At the EAM (force field) level, monoclinic Ni₁₀PtPdFe₄ (space group P2/m, no. 10) shows an atomic volume of 11.5 Å3/atom.
At the PET-OMat-S (machine-learned potential) level, trigonal MnTlAsI₆ (space group P312, no. 149) shows an atomic volume of 41.9 Å3/atom.
In the lab, ZrCaO3 (Pnma) shows a volume of 12.87 Å³/atom (diffraction). According to r2SCAN+rVV10, orthorhombic ZrCaO₃ (space group Pnma, no. 62) has an atomic volume of 12.8 Å3/atom.
At the DFT (r2SCAN) level, Mn3Ni (space group P63/mmc) shows an atomic volume of 10.3 Å3/atom.
According to PET-MAD-S 1.6 (machine-learned potential), monoclinic W₆Si₃C₂N (space group P2, no. 3) has an atomic volume of 12.9 Å3/atom.
According to DFT (PBEsol), trigonal VCrTlI₆ (space group P312, no. 149) has an atomic volume of 36.2 Å3/atom.
According to MS0, orthorhombic In₃Au₄Sb (space group Pmm2, no. 25) has an atomic volume of 20.8 Å3/atom.
According to MS0, Rb3Tl2AgO2S (space group P-4m2) has an atomic volume of 30.5 Å3/atom.